{"formula": "BiScSeTe₂", "sg": "R-3m, no. 166", "xc": "HSE06+D3(BJ)", "remark": "doubtful: it includes the strain energy of another functional's geometry", "ΔE_f [eV per atom]": -0.9}
{"formula": "AlNiLa", "sg": "C2/m, no. 12", "xc": "AM05", "remark": "doubtful: it includes the strain energy of another functional's geometry", "ΔE_f [eV per atom]": -0.5}
{"formula": "TiV2Mo", "sg": "Fm-3m", "xc": "RPA@r2SCAN", "ΔE_f [eV per atom]": 0.0}
{"formula": "In₅Cu₂Ag", "sg": "Cm, no. 8", "xc": "r²SCAN", "ΔE_f [eV per atom]": 0.0}
{"formula": "VTa₂TiC₃", "sg": "R3m, no. 160", "xc": "PET-OMat-S (machine-learned potential)", "ΔE_f [eV per atom]": -0.6}
{"formula": "TaSi3C4", "sg": "Amm2", "xc": "TM", "remark": "doubtful: it includes the strain energy of another functional's geometry", "ΔE_f [eV per atom]": 0.0}
{"formula": "LiIr₄Ca₂Si₃", "sg": "P-4m2, no. 115", "xc": "SevenNet-l3i5 (machine-learned potential)", "ΔE_f [eV per atom]": -0.8}
{"formula": "tetragonal YOCl", "sg": "P4/nmm, no. 129", "xc": "r²SCAN", "ΔE_f [eV per atom]": -3.5, "measured": "formation enthalpy -1005 kJ/mol (powder, 298 K, solution calorimetry in 4 N HCl)"}
{"formula": "NiPdSi", "sg": "P4/nmm, no. 129", "xc": "vdW-DF2", "ΔE_f [eV per atom]": -0.4}
{"formula": "PrLi2In", "sg": "Fm-3m", "xc": "PBEsol", "ΔE_f [eV per atom]": -0.2}
{"formula": "C2HgN2Te2", "sg": "Cmce", "xc": "mBEEF", "remark": "doubtful: it includes the strain energy of another functional's geometry", "ΔE_f [eV per atom]": 0.6}
{"formula": "VMoNi4", "sg": "Pmmn", "xc": "r²SCAN", "ΔE_f [eV per atom]": -0.1}
{"formula": "Ir₂MnGe", "sg": "Fm-3m, no. 225", "xc": "HSE06", "remark": "doubtful: it includes the strain energy of another functional's geometry", "ΔE_f [eV per atom]": -0.5}
{"formula": "ZnPb2SnS4", "sg": "C2/m", "xc": "PET-OMat-S (machine-learned potential)", "remark": "doubtful: it relaxed to a cell whose proportions differ from the given one's by over 8%", "ΔE_f [eV per atom]": -0.5}
{"formula": "ReSrTeO₆", "sg": "P312, no. 149", "xc": "PBEsol", "ΔE_f [eV per atom]": -1.8}
{"formula": "SnIn₂CdAs₃P", "sg": "P1, no. 1", "xc": "PBEsol", "ΔE_f [eV per atom]": -0.1}
{"formula": "CrRaF₆", "sg": "R-3m, no. 166", "xc": "LAK", "remark": "doubtful: it includes the strain energy of another functional's geometry", "ΔE_f [eV per atom]": -3.4}
{"formula": "Hf5S6Te4", "sg": "P3m1", "xc": "vdW-DF-cx", "remark": "doubtful: it includes the strain energy of another functional's geometry", "ΔE_f [eV per atom]": -1.4}
{"formula": "ordered K₀.₅Na₀.₅BiTi₂O₆", "sg": "Amm2, no. 38", "xc": "mBEEF", "remark": "doubtful: it includes the strain energy of another functional's geometry", "ΔE_f [eV per atom]": -2.7}
{"formula": "ordered Sr₀.₂₅Ca₀.₇₅Mg", "sg": "P4/mmm, no. 123", "xc": "r²SCAN", "ΔE_f [eV per atom]": -0.1}
{"formula": "Mg₃SnO₄", "sg": "R-3m, no. 166", "xc": "r²SCAN", "ΔE_f [eV per atom]": -2.4}
{"formula": "LaY4ScO9", "sg": "Cm", "xc": "BEEF-vdW", "remark": "doubtful: it includes the strain energy of another functional's geometry", "ΔE_f [eV per atom]": -3.5}
{"formula": "PtGe₂O₄", "sg": "P2₁/c, no. 14", "xc": "rev-vdW-DF2", "ΔE_f [eV per atom]": -1.1}
{"formula": "AgZrGe", "sg": "I4/mmm, no. 139", "xc": "OFR2", "ΔE_f [eV per atom]": -0.5}